First-principles data

Formula  Symmetry  Functional  Remark  Calculated VBM–CBM gap [eV]  experiment
monoclinic LaTaO₄  #14  HSE  -  5.07  -
Cs₆Ag₃Ta₂AsTe₄S₈  #70  HSE  -  0.37  -
GaCl2  Pnna  HSE  -  4.55  -
La₃NdSi₄O₅N₆  #198  r²SCAN  4f levels left out  3.87  -
ScZrCoAl₃  #164  r²SCAN  -  0.00  -
MgSe  #194  HSE  -  2.90  MgSe (zincblende, F-43m): band gap = 4.0 eV
Mg₃HgO₂F₄  #63  HSE  -  5.48  -
KGa₃Cl₈  #13  r2SCAN+rVV10  -  4.22  -
beta-VO(PO4)  Pnma  r²SCAN  -  2.03  -
V2O5  C2  HSE  -  2.80  V2O5 (Pmmn): optical gap = 2.31 eV (powder, diffuse reflectance)
KNbO₂  #189  HSE  -  1.85  -
AsTe2  C2  HSE  -  0.62  -
KIrGe  #129  r2SCAN+rVV10  -  0.00  -
Ti₂TaN₃  #71  r²SCAN  -  0.00  -
Be2SnSiAs4  Pc  HSE  -  1.45  -
LiNbO3-type ZnTiO₃  -  HSE  -  4.65  ZnTiO3 (R-3): band gap = 3.1 eV
FeGa₃O₆  #2  r2SCAN+U  -  3.13  Ga1.5Fe0.5O3 (alloy, C2/m): band gap = 2.78 eV (film, doped, optical transmission)
AuVO3  Pnma  r²SCAN  -  0.31  -
Cs₂GeTeSe₂  #12  HSE  -  1.79  -
Tl₂Ga₂Se₃S  #41  an optimally tuned hybrid with spin-orbit coupling  -  1.45  -
defect chalcopyrite ZnIn₂Se₄  -  HSE  -  1.94  band gap = 1.82 eV (defect chalcopyrite, 298 K)
Cs₃Hf₁₂N₁₆  #150  r2SCAN+rVV10  -  0.00  -
Au₂SiS₃  #21  HSE  -  2.54  -
Ta₂Pt₃Se₄S₄  #55  HSE  -  1.05  -